Task: estimate the r²SCAN+U and HSE06 result for triclinic Cu₂Co(AsO₄)₂ (P1̄).
Answer: static relative permittivity 9

Task: estimate the r²SCAN and r²SCAN+rVV10 result for monoclinic Tl₄SiS₄ (Cc).
Answer: static relative permittivity 27

Q: What does r²SCAN+U and HSE06 give for trigonal BaCaNiF₆ (P3̄1c)?
A: The static relative permittivity is 10.

Task: estimate the r²SCAN result for Sr6(BP4O16)(PO4) (I-4c2).
Answer: static relative permittivity 11

Q: What does r²SCAN+U+rVV10 and HSE06 give for monoclinic RbCrCl₃ (C2/c)?
A: The static relative permittivity is 7.

Q: What does r²SCAN give for LiInP2O7 (P21)?
A: The static relative permittivity is 6.

Q: What does r²SCAN give for Ca2MgSi2O7 (P-421m)?
A: The static relative permittivity is 11.
Experiment gives it a static permittivity of 11.7 (in the basal plane, 295 K, capacitance).

Q: What does r²SCAN give for rhombohedral Ga₂(SeO₄)₃ (R3̄)?
A: The static relative permittivity is 7.

Q: What does r²SCAN give for rhombohedral B₆P (R3̄m)?
A: The static relative permittivity is 8.

Task: estimate the r²SCAN result for perite PbBiO₂Cl.
Answer: static relative permittivity 27

Q: What does r²SCAN give for monoclinic Na₂B₁₂H₁₂?
A: The static relative permittivity is 4.

Q: What does r²SCAN give for rhombohedral ordered Hg₀.₅Cd₀.₅O (R3̄m)?
A: The static relative permittivity is 8.

Task: estimate the r²SCAN result for tetragonal Cs₃MgH₅ (I4/mcm).
Answer: static relative permittivity 9

Q: What does r²SCAN give for matteuccite (NaHSO₄·H₂O)?
A: The static relative permittivity is 5.

Task: estimate the r²SCAN result for tetragonal Ba₂TiGe₂O₈ (P4bm).
Answer: static relative permittivity 21

Task: estimate the r²SCAN result for Na3VO4·3H2O (R3).
Answer: static relative permittivity 7

Task: estimate the r²SCAN+U and HSE06 result for monoclinic MgCo₂V₂O₈ (C2/m).
Answer: static relative permittivity 9
In the lab, MgCo2V2O8 (phase not stated) shows a static permittivity of 9.4 (ceramic, microwave frequency).

Task: estimate the r²SCAN and r²SCAN+rVV10 result for RbAl(NH2)4 (P4/n).
Answer: static relative permittivity 7

Task: estimate the r²SCAN and r²SCAN+rVV10 result for cubic Dy₂CdS₄ (Fd3̄m).
Answer: static relative permittivity 13

Q: What does r²SCAN and r²SCAN+rVV10 give for orthorhombic K₃MoO(SH)S₃ (Pmn2₁)?
A: The static relative permittivity is 6.

Q: What does r²SCAN give for rhombohedral Na₃Ir(NO₂)₆ (R3̄m)?
A: The static relative permittivity is 5.

Q: What does r²SCAN give for triclinic Ba₄Ti₁₁O₂₆ (P1)?
A: The static relative permittivity is 39.

Q: What does r²SCAN and HSE06 give for monoclinic CaNbF₆ (C2/m)?
A: The static relative permittivity is 5.

Q: What does r²SCAN and r²SCAN+rVV10 give for orthorhombic BiInTe (Pnma)?
A: The static relative permittivity is 18.

Task: estimate the r²SCAN result for monoclinic ordered In₀.₁₂₅Ga₀.₈₇₅N (Cm).
Answer: static relative permittivity 10

Task: estimate the PBEsol+U result for triclinic Fe₂P₂O₇ (P1̄).
Answer: static relative permittivity 11

Task: estimate the r²SCAN and HSE06 result for orthorhombic BaCuTe₂O₇ (Ama2).
Answer: static relative permittivity 14

Q: What does r²SCAN and r²SCAN+rVV10 give for vacancy-ordered double perovskite Cs₂SnBr₆ (Fm3̄m)?
A: The static relative permittivity is 6.

Q: What does r²SCAN give for orthorhombic Mg₂AsN₃ (Cmc2₁)?
A: The static relative permittivity is 9.

Task: estimate the r²SCAN result for orthorhombic InGa₂N₃ (Cmc2₁).
Answer: static relative permittivity 11

Task: estimate the r²SCAN result for cubic Cs₂GeF₆ (Fm3̄m).
Answer: static relative permittivity 5

Task: estimate the r²SCAN result for rhombohedral Ti₂Ru₃Sb₂ (R3m).
Answer: static relative permittivity 48